Simulation summary

AlSr (space group P6_3/mmc, No. 194), (10-10)-oriented surface, 11.6 Å slab by MS-PBEl → DOS near EF (about ±0.2 eV) 0.814 states/eV per atom
Ni2Si (space group I4/mmm, No. 139) by HSEsol → volume per atom 11.7 Å³ per atom; vs measured: Ni2Si (P63/mmc): volume 10.22 Å³/atom (diffraction)
Pd2AuCu9 (space group P4/mmm), Cd substituting for Cu (site 2 of 4), 1 in 36 by HSE06 hybrid DFT → DOS near EF (about ±0.4 eV) 0.188 states/eV per atom
Bi2KRbSr2 (space group P4mm, No. 99) by r2SCAN meta-GGA → electron effective mass 0.19 mₑ